[BEEF-vdW] Hf4AgN2S (No. 187): volume = 15 Å³/atom
[PBEsol] In3GaP3Bi (Pmm2): volume = 26 Å³/atom
[HISS] CaLa2InO (No. 123): volume = 25 Å³/atom
[r2SCAN+D3(BJ)] CsHO (No. 36), +3% equibiaxial strain in (001): volume = 19 Å³/atom
[r2SCAN+D3(BJ)] ZrTiTe4 (No. 10), +2.4% equibiaxial strain in (100): volume = 30 Å³/atom
[PET-MAD-S 1.6 (machine-learned potential)] NiCuIn4 (P4/mmm), at 1.5 GPa: volume = 20 Å³/atom
[PET-OMat-S (machine-learned potential)] HgMoO4 (No. 15): volume = 15 Å³/atom [observed: volume = 13.58 Å³/atom (diffraction)]
[r2SCAN] Y3GeC (No. 221): volume = 22 Å³/atom
[r2SCAN] SnZrI6 (No. 148): volume = 41 Å³/atom
[PBEsol] Ge3S2Se (No. 15): volume = 20 Å³/atom
[MACE-MPA-0 (machine-learned potential)] Ca2IrAgN (No. 123): volume = 20 Å³/atom
[r2SCAN] Na2HgSiSe4 (No. 121): volume = 24 Å³/atom
[CHGNet 0.3.0 (machine-learned potential)] WCu3 (No. 221): volume = 13 Å³/atom
[LDA] Ga2Al3P2Sb3 (No. 160), 6 GPa: volume = 23 Å³/atom
[PBEsol] Li2MgSiSe3S (P1): volume = 23 Å³/atom
[LAK] MgCd3Te4 (P-43m): volume = 37 Å³/atom